Computed values

1. V5Mo3 [P4/mmm]: DFT-r2SCAN (remark: metallic, and in good metals electrons carry most of the heat) ratio of bulk modulus to shear modulus 6.86, longitudinal sound velocity 5.74 km s⁻¹, transverse speed of sound 2.01 km s⁻¹, average sound velocity 2.28 km s⁻¹, ΘD 282 K, κph,min 0.93 W/m-K
2. HfRhIr2 [P4/mmm]: DFT-r2SCAN (remark: metallic, and in good metals electrons carry most of the heat) ratio of bulk modulus to shear modulus 1.81, longitudinal sound velocity 5.17 km s⁻¹, transverse speed of sound 2.92 km s⁻¹, average sound velocity 3.24 km s⁻¹, ΘD 390 K, κph,min 1.0 W/m-K
3. Y5Sc [Amm2]: DFT-r2SCAN (remark: metallic, and in good metals electrons carry most of the heat) ratio of bulk modulus to shear modulus 1.50, longitudinal sound velocity 4.38 km s⁻¹, transverse speed of sound 2.60 km s⁻¹, average sound velocity 2.88 km s⁻¹, ΘD 269 K, κph,min 0.53 W/m-K
4. W5As4 [I4/m]: DFT-r2SCAN (remark: metallic, and in good metals electrons carry most of the heat) ratio of bulk modulus to shear modulus 1.84, longitudinal sound velocity 4.88 km s⁻¹, transverse speed of sound 2.74 km s⁻¹, average sound velocity 3.05 km s⁻¹, ΘD 354 K, κph,min 0.87 W/m-K
5. Ba2Pt6GaSn [C2/m]: DFT-r2SCAN (remark: metallic, and in good metals electrons carry most of the heat) ratio of bulk modulus to shear modulus 2.84, longitudinal sound velocity 3.46 km s⁻¹, transverse speed of sound 1.70 km s⁻¹, average sound velocity 1.91 km s⁻¹, ΘD 199 K, κph,min 0.47 W/m-K
6. Ca6Pd2Si [P-62m]: DFT-r2SCAN (remark: metallic, and in good metals electrons carry most of the heat) ratio of bulk modulus to shear modulus 2.62, longitudinal sound velocity 4.33 km s⁻¹, transverse speed of sound 2.18 km s⁻¹, average sound velocity 2.44 km s⁻¹, ΘD 241 K, κph,min 0.53 W/m-K
7. stannite CuZn2InS4 [I-42m]: DFT-r2SCAN ratio of bulk modulus to shear modulus 2.43, longitudinal sound velocity 5.15 km s⁻¹, transverse speed of sound 2.65 km s⁻¹, average sound velocity 2.97 km s⁻¹, ΘD 324 K, κph,min 0.78 W/m-K; vs measured: CuZn2InS4 (sphalerite, cation-disordered, F-43m): Debye temperature 296 K (ceramic, calorimetric, heat capacity)
8. PS3F [Pc]: r2SCAN+rVV10 ratio of bulk modulus to shear modulus 2.40, longitudinal sound velocity 2.92 km s⁻¹, transverse speed of sound 1.51 km s⁻¹, average sound velocity 1.69 km s⁻¹, ΘD 178 K, κph,min 0.42 W/m-K
9. PrPt [Pnma]: DFT-r2SCAN (remark: metallic, and in good metals electrons carry most of the heat) ratio of bulk modulus to shear modulus 3.21, longitudinal sound velocity 3.50 km s⁻¹, transverse speed of sound 1.64 km s⁻¹, average sound velocity 1.85 km s⁻¹, ΘD 189 K, κph,min 0.45 W/m-K
10. TiNiRhIn [I-4m2]: DFT-r2SCAN (remark: metallic, and in good metals electrons carry most of the heat) ratio of bulk modulus to shear modulus 3.07, longitudinal sound velocity 5.28 km s⁻¹, transverse speed of sound 2.52 km s⁻¹, average sound velocity 2.83 km s⁻¹, ΘD 343 K, κph,min 0.95 W/m-K
11. La6BiAs2P3 [C2/m]: r2SCAN+rVV10 (remark: metallic, and in good metals electrons carry most of the heat) ratio of bulk modulus to shear modulus 1.65, longitudinal sound velocity 4.61 km s⁻¹, transverse speed of sound 2.67 km s⁻¹, average sound velocity 2.96 km s⁻¹, ΘD 285 K, κph,min 0.58 W/m-K
12. NiGeAsO6 [P-31c]: r2SCAN+U (remark: metallic, and in good metals electrons carry most of the heat) ratio of bulk modulus to shear modulus 2.37, longitudinal sound velocity 6.91 km s⁻¹, transverse speed of sound 3.59 km s⁻¹, average sound velocity 4.02 km s⁻¹, ΘD 561 K, κph,min 1.7 W/m-K
13. La4ZnSi3 [Pmm2]: DFT-r2SCAN (remark: metallic, and in good metals electrons carry most of the heat) ratio of bulk modulus to shear modulus 1.66, longitudinal sound velocity 4.50 km s⁻¹, transverse speed of sound 2.60 km s⁻¹, average sound velocity 2.88 km s⁻¹, ΘD 288 K, κph,min 0.61 W/m-K
14. Hf2ON2 [P1]: DFT-r2SCAN ratio of bulk modulus to shear modulus 2.07, longitudinal sound velocity 5.93 km s⁻¹, transverse speed of sound 3.21 km s⁻¹, average sound velocity 3.59 km s⁻¹, ΘD 458 K, κph,min 1.3 W/m-K
15. Ca5Pd4In [P4/mmm]: DFT-r2SCAN (remark: metallic, and in good metals electrons carry most of the heat) ratio of bulk modulus to shear modulus 2.65, longitudinal sound velocity 3.89 km s⁻¹, transverse speed of sound 1.95 km s⁻¹, average sound velocity 2.18 km s⁻¹, ΘD 229 K, κph,min 0.54 W/m-K
16. C8H13ClN4O3 [C2]: r2SCAN+rVV10 ratio of bulk modulus to shear modulus 2.22, longitudinal sound velocity 4.92 km s⁻¹, transverse speed of sound 2.61 km s⁻¹, average sound velocity 2.92 km s⁻¹, ΘD 419 K, κph,min 1.3 W/m-K